Calculated properties

Compound, Symmetry, Case, Functional, Remark, Result, experimental value
TaTi₃AlCa₅Si₅O₂₅, "P1̄, #2", -, DFT-HSE06, -, E_form -3.15 eV per atom, -
La5Au3, P63/mcm, -, DFT-r2SCAN, -, net spin moment 0.00 μ_B/atom, -
ordered ZnGe₀.₅Si₀.₅P₂, "I4̄, #82", -, r2SCAN+rVV10, -, net spin moment 0.00 μ_B/atom, -
Er2FeSi2, C2/m, -, DFT-r2SCAN, -, volume per atom 18.7 A^3/atom, volume 18.53 Å³/atom (diffraction)
Sn₃K₂O₇, "Pnma, #62", -, "the study of doping limits (r2SCAN, against HSE06's band edges)", -, "n-type doping limit below the CBM -0.74 eV; lowest Fermi level attainable by p-type doping, referenced to the VBM 0.49 eV", -
LiGe₂N₃, "Cmc2₁, #36", -, DFT-HSE06, -, computed minimum vertical gap between the valence and conduction bands 4.30 eV; computed SOC-corrected band gap 4.30 eV, band gap 4.16 eV
CuLaBaS₃, "Pnma, #62", -, DFT-r2SCAN, -, r2SCAN electronic dielectric constant 6.64, -
Sc₅Te₄, "I4/m, #87", -, DFT-PBEsol, -, compression modulus 45 GPa, -
Ge₂Te₃, "P3̄1m, #162", -, r2SCAN+D4, -, volume per atom 29.8 A^3/atom, -
AgK₂P(310) surface, "Cmcm, #63", -, DFT-r2SCAN, -, surface energy γ 0.52 J m-2, -
β′-MoO₃(001) surface, "P2₁/c, #14", "on: anion, u: Mo 0.7", r2SCAN+U with 0.7 eV on Mo, -, anion-site hydrogen adsorption energy ΔE_ads -0.72 eV, -
CdZr, "P4/mmm, #123", -, DFT-r2SCAN, -, E_form -0.15 eV per atom, -
Zr₆N₅, "C2/m, #12", dilute As dopant, DFT-r2SCAN, -, As solution enthalpy 0.47 eV; solution energy of As referenced to its chemical potential at saturation 3.36 eV; As solute misfit volume ΔV 15.6 Å³, -
Al₂Si₂O₇(111̄) surface, "C2/c, #15", -, r2SCAN+rVV10, -, semi-local DFT electron affinity (EA) 2.36 eV; semilocal ionisation potential IP = E_vac − E_V 8.42 eV, -
Al₃FeSi₂, "Pbcn, #60", -, DFT-r2SCAN, -, average formation energy E_f for a vacancy set 1.27 eV, -
Cr2V3O12, Pbcn, (001) surface, "PET-MAD, on structures that it relaxed and DFT didn't", "on (001), next to O", "H₂ dissociation barrier starting from the gas-phase molecule, with energies and relaxed structures from a machine-learned interatomic potential 1.538 eV; activation energy for H₂* dissociation (ML potential energies and geometries) 1.59 eV; transition-state energy for H₂ dissociation (MLIP energies and geometries) 1.54 eV; E_ads(dissociated H₂, adjacent fragments, MLIP//MLIP) 0.18 eV", -
MgSeO₄, "Cmcm, #63", spin polarisation off, DFT-r2SCAN, -, volume per atom 12.1 A^3/atom, -
Ga₅Sc₃O₁₂, "Cm, #8", -, DFT-r2SCAN, -, volume per atom 11.5 A^3/atom, -
AlCu₂La₂(201) surface, "P4/mbm, #127", -, r2SCAN+rVV10, -, vacuum work function 3.35 eV, -
RuSi15B8P8, C2, (111) surface, DFT-r2SCAN, may be polar, surface energy γ 1.60 J m-2, -
Bi₇YAg₈K₈Cl₄₀(111̄) surface, "P1̄, #2", -, DFT-r2SCAN, -, surface energy γ 0.12 J m-2, -
monoclinic HfO2, P21/c, interstitial H, "derived from the study of a defect (r2SCAN, against HSE06's band edges), and from the study of self-trapping (r2SCAN, with the carrier's self-interaction removed)", -, energy cost of replacing a hole with a proton -1.34 eV, -
Ge23RuO48, C2, -, r2SCANh, -, net spin moment 0.00 μ_B/atom, -
Pb₃Mg₅Ba₂, "Ibam, #72", -, DFT-r2SCAN, -, density 5.50 g cm⁻³; signed distance to the hull of all other phases (positive above) 39 meV atom⁻¹; cohesion energy 2.52 eV per atom; density of states at the Fermi level 0.25 per eV per atom, -